Calculated properties

Q: What does r2SCAN give for Co2MnGe in Fm-3m?
A: The atomic volume is 11.5 Å³ per atom.

Q: What does GW (G0W0 from PBE) give for Mg2ZnO3 in P-3m1?
A: The computed min. direct gap is 5.149 eV.

Task: estimate the PBEsol result for InAlBi2 in Amm2.
Answer: bulk modulus B0 52 GPa

Task: estimate the AM05 result for a freestanding sheet of MoSTe (+2% in-plane biaxial strain) (remark: doubtful).
Answer: electron affinity χ 3.58 eV

In the lab, unstrained SnSe2 (P-3m1) shows a volume of 25.74 Å³/atom (diffraction).
Q: What does LDA give for CdI2-type stannic selenide ([1-100] axis strained uniaxially by -0.75%)?
A: The atomic volume is 24.4 Å³ per atom.

Q: What does PBEsol give for AuZnGa4 in Pmn21?
A: The atomic volume is 17.4 Å³ per atom.

Task: estimate the r2SCAN result for strontiofluorite (strontium difluoride) (under biaxial strain of -0.75% in the (001) plane).
Answer: computed min. direct gap 7.756 eV

Q: What does EAM (force field) give for Ni3Au5 in P4mm?
A: The atomic volume is 14.8 Å³ per atom.

Q: What does PET-MAD-S 1.6 (machine-learned potential) give for MgZn2O3 in Imm2 ([010] axis strained uniaxially by +2%)?
A: The atomic volume is 11.9 Å³ per atom.

Task: estimate the PBE result for Li3Te4TaO12 in P1.
Answer: a 5.674 angstrom, unit-cell edge length b 6.574 angstrom, c lattice constant 8.000 angstrom, D_calc 5.119 g/cm^3, mean NN distance 1.913 angstrom and shortest center-to-vertex distance in the Li coordination polyhedron 1.894 angstrom

Task: estimate the GLLB-SC result for a freestanding sheet of In2SeS.
Answer: computed min. direct gap 2.840 eV

Task: estimate the PBEsol result for L12 ZnPt3 (using the MnPt3 cell parameters).
Answer: mean NN distance 2.738 angstrom and average nearest-neighbor distance at the 12-coordinate Zn site 2.738 angstrom

Task: estimate the PET-MAD-S 1.6 (machine-learned potential) result for VAl5 in R-3c (under biaxial strain of -1% in the (0001) plane).
Answer: strain energy per atom 2.105 meV atom⁻¹ and average in-plane stress (tensile positive) -2.371 GPa

Task: estimate the PBE result for Al3InP4 in Pm-3m.
Answer: near-Fermi-level density of states (DOS, window half-width ≈ 0.2 eV) 0.442 states/eV per atom

Task: estimate the MACE-MPA-0 (machine-learned potential) result for calcite-type ScBO3 in R-3c (+1.2% biaxial strain in the (0001) plane).
Answer: strain energy per atom 3.267 meV atom⁻¹ and average in-plane stress (tensile positive) 4.166 GPa

Task: estimate the PBE result for BNbC2 in P63mc.
Answer: atomic volume 10.4 Å³ per atom